Calculated properties

Within LDA, NbRhCo2 (space group P4/mmm, no. 123) is found to have an E_form of -0.35 eV atom⁻¹.

K2HgTe (space group Fm-3m, no. 225) was studied in rSCAN (remark: doubtful: it includes the strain energy of another functional's geometry), where its E_form equals -0.88 eV atom⁻¹.

La2Sc2Ge2N (space group I4/mmm, no. 139) was studied in PET-MAD-S 1.6 (machine-learned potential), where its E_form equals -1.36 eV atom⁻¹.

Within PBEsol+D3, InGa6P7 (space group R3m) (remark: doubtful: it includes the strain energy of another functional's geometry) is found to have an E_form of -0.35 eV atom⁻¹.

AlMo7 (space group P4/mmm) was studied in PET-OMat-S (machine-learned potential), where its E_form equals 0.00 eV atom⁻¹.

YCuAs (space group P6_3/mmc, no. 194) was studied in PBEsol, where its E_form equals -0.93 eV atom⁻¹.

Zr2Zn (space group P6_3/mmc, no. 194) was studied in MACE-MPA-0 (machine-learned potential), where its E_form equals -0.17 eV atom⁻¹.

Within HSE06, LaTaN2O (space group Pmc2_1, no. 26) is found to have an E_form of -2.08 eV atom⁻¹.

Within PBEsol, TaCu2 (space group Fmmm, no. 69) (remark: doubtful: it relaxed to a cell whose proportions differ from the given one's by over 8%) is found to have an E_form of 0.09 eV atom⁻¹.

Within r2SCAN+SOC, MgCu2SbS4 (space group I-42m, no. 121) (remark: doubtful: it includes the strain energy of another functional's geometry) is found to have an E_form of -0.57 eV atom⁻¹.

Within MACE-MPA-0 (machine-learned potential), W4Cu (space group I4/mmm, no. 139) is found to have an E_form of 0.25 eV atom⁻¹.

InB3N2As2 (space group Amm2, no. 38) was studied in HSE06 (remark: doubtful: it relaxed to a cell whose proportions differ from the given one's by over 8%), where its E_form equals 0.26 eV atom⁻¹.

BaSnTe (space group P-6m2, no. 187) was studied in r2SCAN+rVV10 (remark: doubtful: it includes the strain energy of another functional's geometry), where its E_form equals -0.85 eV atom⁻¹.

Zr3SeS (space group Cmcm) was studied in SCAN+rVV10 (remark: doubtful: it includes the strain energy of another functional's geometry), where its E_form equals -1.32 eV atom⁻¹.

ScFe2In (space group Fm-3m, no. 225) was studied in PBEsol, where its E_form equals 0.02 eV atom⁻¹.

CdHfN2 (space group R-3m) was studied in revTPSS, where its E_form equals -0.81 eV atom⁻¹.

Within PBEsol, MoGe (space group P2_13, no. 198) is found to have an E_form of -0.18 eV atom⁻¹.

AgGa3As2Te2 (space group P-4m2, no. 115) was studied in PET-OMAD-S (machine-learned potential), where its E_form equals -0.24 eV atom⁻¹.

Within r2SCAN, BaScCuS3 (space group Cmcm) is found to have an E_form of -1.92 eV atom⁻¹.

Within LDA, InGa5Sb6 (space group P3m1, no. 156) (remark: doubtful: it includes the strain energy of another functional's geometry) is found to have an E_form of -0.11 eV atom⁻¹.

In experiments on MgH2 (P42/mnm), the formation enthalpy is -75.3 kJ/mol (rutile). Within r2SCAN, α-magnesium hydride is found to have an E_form of -0.27 eV atom⁻¹.

Within r2SCAN, Mn3SnGe2 (space group P6/mmm, no. 191) is found to have an E_form of -0.08 eV atom⁻¹.

Experimentally, MgTiO3 (R-3) has a formation enthalpy of -1570 kJ/mol (298 K, Kubaschewski's thermochemical tables). Within WC, ilmenite-type magnesium titanate is found to have an E_form of -3.11 eV atom⁻¹.

Within vdW-DF-C09, CrNi5 (space group Cmmm, no. 65) (remark: doubtful: it includes the strain energy of another functional's geometry) is found to have an E_form of 0.00 eV atom⁻¹.